Simulation summary

vdW-DF2 run on ScRh2Si2 (I4/mmm) (remark: without LO-TO splitting) finished: highest zone-center phonon = 467 cm⁻¹
PET-OMAD-S+D3(BJ) (machine-learned potential) run on Cd4Zn2SeS3Te2 (C2) finished: bulk modulus = 60 GPa
PET-OMat-S (machine-learned potential) run on Hf2SiGe (Pmn2_1) finished: transverse speed of sound in a polycrystal = 2.645 km/s, elastic Debye temperature = 335.5 K
DFT-HSE06 run on Co2RhNi3Mg6 (Immm) finished: computed band gap = 0.00 eV
r2SCAN+SOC run on Y6P3TeS2 (C2/m) finished: density of states within about 0.4 eV of the Fermi level = 0.327 states/eV per atom
PBEsol+SOC run on ZrV4Mo3 (P4/mmm) finished: density of states within about 0.2 eV of the Fermi level = 1.260 states/eV per atom
DFT-PBEsol run on MoNiAu2 (P4mm) finished: formation energy = 0.04 eV per atom
PET-MAD-S 1.6 (machine-learned potential) run on Sc2AgZn (P4/mmm) finished: bulk modulus = 77 GPa
DFT (LDA) run on MnFe3 (Pm-3m) finished: density of states within about 0.2 eV of the Fermi level = 2.466 states/eV per atom, mean Fermi velocity = 1.843 10⁵ m/s, spin polarisation near the Fermi level = 3.24 %, largest spin moment on one atom = 2.113 μB
DFT-PBEsol run on MgBe3Te4 (P-43m) finished: volume = 24.7 Å³ per atom
DFT-PBEsol run on FeBiO4 (Cmmm) (remark: doubtful) finished: volume = 11.8 Å³ per atom
DFT-PBEsol run on MoCo2B2 (I4/mmm) (remark: without LO-TO splitting) finished: highest zone-center phonon = 714 cm⁻¹
WC run on Ba2Sn (I4/mmm) finished: density of states within about 0.2 eV of the Fermi level = 1.014 states/eV per atom, mean Fermi velocity = 3.880 10⁵ m/s
DFT (LDA) run on Pb2CdSn2S5 (R-3m) finished: formation energy = -0.55 eV per atom
DFT-HSE06 run on Y3AlN (Pm-3m), +1.6% biaxial strain in the (111) plane finished: computed band gap = 0.00 eV
DFT-PBEsol run on GdLaON (P2/m) finished: density = 8.576 g/cm³, mean distance to the nearest neighbour = 2.466 Å, lattice constant a = 6.093 Å, lattice constant b = 3.537 Å, lattice constant c = 6.195 Å, β of the conventional cell = 108.9 °
DFT-HSE06 run on In5As4Sb (R3m), +0.75% uniaxial strain along [11-20] finished: volume = 29.9 Å³ per atom
DFT-PBEsol run on Ta5Co (P2/m) finished: volume = 16.4 Å³ per atom
DFT-r2SCAN run on CoNi3 (R-3m), +1.6% biaxial strain in the (0001) plane finished: lattice constant a = 2.492 Å, lattice constant c = 24.06 Å, density = 9.043 g/cm³, mean distance to the nearest neighbour = 2.466 Å, shortest distance from Co to its first shell of neighbours = 2.464 Å, longest distance from Co to its first shell of neighbours = 2.492 Å
DFT-r2SCAN run on HfNbSi2O7 (C2), on the lattice of HfVSi2O7 finished: density of states within about 0.4 eV of the Fermi level = 0.355 states/eV per atom
DFT-PBEsol run on Ir4Bi4TeSe3 (R3) finished: bulk modulus = 132 GPa
r2SCAN+D3(BJ) run on Ga2Sb2Te5Se (Cm) finished: formation energy = -0.26 eV per atom
PET-MAD-S 1.6 (machine-learned potential) run on In3NAs2 (P3m1), -1% biaxial strain in the (10-10) plane finished: energy relative to the unstrained cell = 1.687 meV/atom, mean in-plane stress, positive in tension = -1.180 GPa
MEAM (force field) run on L12 Pt3Al, -2.25% uniaxial strain along [111], other dimensions held (remark: without LO-TO splitting) finished: highest zone-center phonon = 395 cm⁻¹
DFT-HSE06 run on L10 NiFe (P4/mmm), +1% biaxial strain in the (110) plane (remark: doubtful: it relaxed to a cell whose proportions differ from the given one's by over 8%) finished: volume = 12.0 Å³ per atom; vs measured: unstrained NiFe (P4/mmm): volume 11.49 Å³/atom (diffraction)
MACE-MPA-0 (machine-learned potential) run on BaPbLu4O8 (Amm2) finished: formation energy = -3.24 eV per atom
vdW-DF2 run on L12 Ni3Al, +2% uniaxial strain along [001] finished: magnetic moment = 0.17 μB per atom; vs measured: unstrained Ni3Al (L12, Pm-3m): saturation moment per atom 0.0575 μB
DFT-r2SCAN run on TiGe2 (Fddd), on the lattice of TiSi2 finished: phonon-limited resistivity at 300 K = 9.5 μΩ cm; vs measured: unstrained TiGe2 (Fddd): resistivity 20 μΩ cm
GFN1-xTB (tight binding) run on SiC (Pnnm) finished: computed band gap = 0.84 eV; vs measured: SiC (α, P63mc): band gap 3.02 eV (indirect)
DFT-HSE06 run on AlRu (P4/mmm) finished: density of states within about 0.4 eV of the Fermi level = 0.625 states/eV per atom
DFT-PBEsol run on Cd2Zn3Se3Te2 (R3m) finished: lowest optical phonon at the zone centre (negative if imaginary) = 24.82 cm⁻¹
r2SCAN+rVV10 run on Cu2TeI6 (R-3) finished: formation energy = -0.41 eV per atom